Computed values

Compound, Symmetry, System, experimental value, Theory, Remark, Result
SnSi3C2Ge2, "Cm, no. 8", +0.5% (001) biaxial strain, -, PET-OMat-S (machine-learned potential), -, mean atomic volume 16.8 Å³ per atom
IrCu, P-6m2, -0.75% uniaxial strain along [1-100], -, GGA-PBEsol, -, mean atomic volume 13.0 Å³ per atom
CaSrTi2O6, "P4/mmm, no. 123", P = 1.5 GPa, -, r²SCAN, -, volumetric change -0.768 %
AuGaF4, "Cmmm, no. 65", fixed AuScF4 cell, -, PBE+D3(BJ), -, mean NN distance 2.034 Å; ⟨d⟩ from the Ga site to its 6 NNs 1.972 Å
Ba2ZrPbO6, "P4/mmm, no. 123", +3% (001) biaxial strain, -, GGA-PBEsol, doubtful: the gap is so narrow that the bands may be crossed or inverted, calculated lowest direct bandgap 0.380 eV
TaMoN2, "P3m1, no. 156", uniaxial [0001] strain of +1%, -, r²SCAN, -, lattice constant a 2.882 Å; c lattice constant 11.65 Å; mass per unit volume 12.09 g/cc; mean NN distance 2.190 Å; shortest Mo–X distance (X in the first shell) 2.145 Å; largest Mo–ligand distance in the first coordination shell 2.250 Å
Al2PAs, "R3m, no. 160", "under biaxial strain of +2.4% in the (0001) plane, other dimensions fixed", -, GGA-PBE, -, frequency of the lowest Γ-point optical mode (negative values denote imaginary frequencies) 93.67 cm^-1; average ε_∞ 9.029
Mn3WP2As2, Pm, -, -, PET-OMat-S (machine-learned potential), -, mean atomic volume 14.0 Å³ per atom
HfZrO4, Pmmn, +1% biaxial strain in the (001) plane, -, HSE06@PBE, -, calculated lowest direct bandgap 6.182 eV
PbMgSSe, "P3m1, no. 156", -, -, GGA-PBE, -, effective mass of electrons 0.30 m₀
Li2AuBi, "F-43m, no. 216", -, volume = 18.38 Å³/atom (diffraction), GGA-PBE, -, mean atomic volume 19.6 Å³ per atom
GaAlP2, "P-4m2, no. 115", +1.2% (110) biaxial strain, -, PET-OMAD-S (machine-learned potential), -, mean atomic volume 20.5 Å³ per atom
Ta2WCo9, R3m, "+1.5% uniaxial strain along [0001], other dimensions held", -, GGA-PBEsol, -, mean NN distance 2.461 Å; shortest Ta–X distance (X in the first shell) 2.535 Å; largest Ta–ligand distance in the first coordination shell 2.610 Å
Sn5GeSi4, "R3m, no. 160", +2% (11-20) biaxial strain, -, r²SCAN, -, calculated band gap 0.00 eV
SmSI-type HfNCl, -, -, -, PBE+D3(BJ), -, ε(0) 10.9
CaMgS2, R-3m, -, -, HSE06@PBE, -, calculated lowest direct bandgap 4.640 eV
MgZnO2, "Pmn21, no. 31", -0.5% (001) biaxial strain, "MgZnO2 (alloy, P63mc): band gap = 4.5 eV (film)", GGA-PBE, -, calculated lowest direct bandgap 1.806 eV
WMoSSe3, "P3m1, no. 156", +1% (0001) biaxial strain, -, GW (G0W0@PBE), -, calculated band gap 1.12 eV
ZrSb2, "Fddd, no. 70", -, -, GGA-PBE, -, E_form -0.42 eV atom⁻¹
Ba4PbHf5O15, "P4/mmm, no. 123", -, -, GGA-PBE, -, E_form -3.24 eV atom⁻¹
Fe2MnNi, "P2/m, no. 10", -, -, MACE-MPA-0 (machine-learned potential), not the ground state; without LO-TO splitting, ω_max(Γ) 256 cm^-1
PtSn2, "P-3m1, no. 164", -, -, r²SCAN+rVV10, -, density of states within about 0.2 eV of the Fermi energy 0.450 states/eV per atom; mean magnitude of the group velocity on the Fermi surface 10.24 10⁵ m/s
Ba3NAs, "Pm-3m, no. 221", uniaxial [111] strain of +0.5%, -, PBE0, -, calculated band gap 0.86 eV
BiSb3Se3Te3, -, "free-standing 2D crystal, biaxial in-plane strain ε = +2.4%", -, GGA-PBEsol, doubtful, VBM depth below vacuum 5.13 eV